Within vdW-DF-C09, MgTi3Ru4 in #166 is found to have a calculated band gap of 0.0 eV. Ti2Pd3Au4 in #12 was studied in HSE06, where its calculated band gap equals 0.0 eV. Sc2PdSb3 in #115 was studied in SCAN, where its calculated band gap equals 0.0 eV. RhSbS in #31 (uniaxial strain ∥ [100]: -0.75%) was studied in HSE06, where its calculated band gap equals 0.5 eV. Within PBEsol, 3R beta-CuCNS in #160 is found to have a calculated band gap of 2.1 eV. Measurements on it find a band gap of 3.6 eV (beta, hexagonal (rhombohedral), powder, UV-visible absorption). TiMo3Se2Te6 in P3m1 was studied in LDA, where its calculated band gap equals 0.0 eV. Within HSE06, TaW5 in #12 is found to have a calculated band gap of 0.0 eV. Within DD-r2SCANH, C10H10Cl2CdN6O2 in P-1 is found to have a calculated band gap of 5.5 eV. Within LDA, C5H4As2O3Se2 in #2 (at p = 2 GPa) is found to have a calculated band gap of 1.1 eV. Within DSH, PN9 in #148 is found to have a calculated band gap of 6.4 eV. HfSn4S4Se6 in #156 was studied in r2SCAN+rVV10, where its calculated band gap equals 0.8 eV. Within r2SCAN, LiAgHgSiS4 in Pc (on the lattice of LiAgHgSiSe4) is found to have a calculated band gap of 1.3 eV.